First-principles data

When Na2MgH4 (I4/mmm) is calculated with the RPA on a reaction (on r2SCAN's orbitals), the energy to give off H2 by the RPA is 0.86 eV per molecule. As measured, Hg3Se2Cl2 (I213) has a band gap of 3.2 eV (diffuse reflectance). We ran HSE06 on Hg3Se2Cl2 (I213) and found that its theoretical band gap is 2.89 eV. We ran r2SCAN on Ga4NbO8 (C2/m) and found that its density is 5.56 g/cm³, its energy above competing phases is 32 meV/atom and its cohesive energy is 5.34 eV/atom. When Ti5TaC6 (C2/m) is calculated with r2SCAN, the shear modulus is 209 GPa and the Young's modulus is 501 GPa. We ran r2SCAN on Ni4Zn (I4/m) and found that its magnetic moment is 0.43 μB per atom. We ran r2SCAN+rVV10 on RbTl2GeS3 (C2/m) and found that its density is 5.48 g/cm³, its energy above competing phases is 16 meV/atom and its cohesive energy is 3.40 eV/atom. We ran r2SCAN+U on iron(III) niobate (FeNbO4) (C2/m) and found that its density is 4.60 g/cm³ and its energy above competing phases is -17 meV/atom. We ran r2SCAN on the (111) surface of ZrZn2Sn (P4/mmm) and found that its work function is 4.35 eV. We ran r2SCAN+rVV10 on Bi2ClF5 (Immm) and found that its shear modulus is 33 GPa and its Young's modulus is 88 GPa. When ZnAlAsS (R3m) is calculated with AFQMC on cohesion (with the RPA's size correction), the cohesive energy by AFQMC is 3.559 eV per atom and the share of the cohesive energy that comes from correlation is 39 %. We ran HSE06 on Cu2SiSe3 (Cc) and found that its theoretical band gap is 1.45 eV. We ran r2SCAN on Co3Sn7 (Im-3m) and found that its magnetic moment is 0.00 μB per atom. When CoOs3 (P-6m2) is calculated with r2SCAN, the largest atomic moment is 1.72 μB, the magnetisation is 0.36 T, the size of the spin polarisation at Fermi level is 13 % and the lead of parallel spins over the best other order is 23.8 meV per magnetic atom. When the (11-26) surface of LiAsO3 (R3c) is calculated with r2SCAN, the surface energy is 0.65 J/m². We ran r2SCAN on titanium monosulfide (TiS) (P-6m2) and found that its tensile strain at the peak stress is 36 % and its ideal tensile strength along c is 54.0 GPa. When kyanite (Al2SiO5) is calculated with G0W0 from r2SCAN, before the exciton, the theoretical band gap by G0W0, before the exciton is 9.33 eV. We ran r2SCAN on Mn2CoGe (Imm2) and found that its magnetisation μ0M in r2SCAN is 0.00 T. We ran r2SCAN on LaRh2B2 (Fddd) and found that its theoretical band gap is 0.00 eV. In the lab, CoGa2O4 (Fd-3m) shows an optical gap of 3.55 eV (spinel, single crystal, ellipsometry). When cobalt gallate (CoGa2O4) (Fd-3m) is calculated with HSE06, the theoretical band gap is 3.57 eV. In the lab, ZrN (Fm-3m) shows a bulk modulus of 248 GPa. We ran the RPA on the bulk modulus (on r2SCAN's orbitals) on rock-salt ZrN (Fm-3m) and found that its bulk modulus by the RPA is 264 GPa. We ran r2SCAN+rVV10 on LaPd2Ga3 (P6/mmm) and found that its formation energy is -0.81 eV per atom. We ran DD-RSH-CAM with spin-orbit coupling on ZnAl2GeN4 (Pmn21) and found that its theoretical band gap is 5.12 eV. We ran r2SCAN+rVV10 on α-lithium orthoborate and found that its formation energy is -2.44 eV per atom. When a (001) slab of Co4Ni3 (I4/mmm) is calculated with r2SCAN, the surface energy is 2.52 J/m².